DFT results

We ran MACE-MPA-0 (machine-learned potential) on triclinic KRbAs2F12 (P-1, #2) (under biaxial strain of -0.8% in the (001) plane) and found that its cell volume per atom is 16.4 Å^3/atom.
We ran GGA-PBE on HfNb3N4 (Imm2) and found that its cell volume per atom is 10.9 Å^3/atom.
We ran GGA-PBEsol on ilmenite-type ZnSnO3 (R-3) (+0.5% biaxial strain in the (10-10) plane) and found that its cell volume per atom is 11.5 Å^3/atom.
When trigonal ordered CdS0.625Se0.375 (P3m1, #156) is calculated with GGA-PBEsol, the cell volume per atom is 25.9 Å^3/atom.
We ran PET-OMAD-S (machine-learned potential) on D019 AlTi3 (uniaxial [0001] strain of +1%) and found that its cell volume per atom is 16.2 Å^3/atom. In experiments on unstrained AlTi3 (P63/mmc), the volume is 16.72 Å³/atom (300 K, diffraction).
We ran DFT-LDA on antifluorite Be2C (under biaxial strain of +2.4% in the (110) plane) and found that its cell volume per atom is 6.7 Å^3/atom. In experiments on unstrained Be2C (Fm-3m), the volume is 6.77 Å³/atom (diffraction).
We ran PET-OMat-S (machine-learned potential) on rhombohedral NbTaLi2O6 (R3, #146) (uniaxial [0001] strain of -2%) and found that its cell volume per atom is 10.8 Å^3/atom.
When trigonal Zn3Mg3S5Se (P3m1, #156) is calculated with PET-MAD-S 1.6 (machine-learned potential), the cell volume per atom is 21.6 Å^3/atom.
We ran PET-OMAD-S (machine-learned potential) on R8 Ge (under biaxial strain of +2% in the (0001) plane) and found that its cell volume per atom is 20.9 Å^3/atom. As measured, unstrained Ge (Fd-3m) has a volume of 22.63 Å³/atom (diffraction).
When cotunnite-type SnCl2 (Pnma, #62) is calculated with AM05, the cell volume per atom is 26.1 Å^3/atom. Experiment gives it a volume of 26.49 Å³/atom (diffraction).
When rhombohedral TaCuO3 (R-3c, #167) (pressure: 4 GPa) is calculated with DFT-LDA, the cell volume per atom is 10.5 Å^3/atom.
We ran PBE+D3(BJ) on BiLiOS (P4/nmm) and found that its cell volume per atom is 16.0 Å^3/atom.
When Fe2MnAlO6 (P4/mmm) (at 8 GPa) is calculated with GGA-PBEsol, the cell volume per atom is 9.3 Å^3/atom.
When trigonal Ga2Pb2Te5 (P-3m1, #164) is calculated with rev-vdW-DF2, the cell volume per atom is 29.9 Å^3/atom.
When tetragonal PtS (under biaxial strain of -3% in the (100) plane) is calculated with rev-vdW-DF2, the cell volume per atom is 18.2 Å^3/atom. Measurements on unstrained PtS (P42/mmc) find a volume of 18.36 Å³/atom (diffraction).
We ran GFN1-xTB (tight binding) on GaB3N2P2 (Imm2) and found that its cell volume per atom is 14.0 Å^3/atom.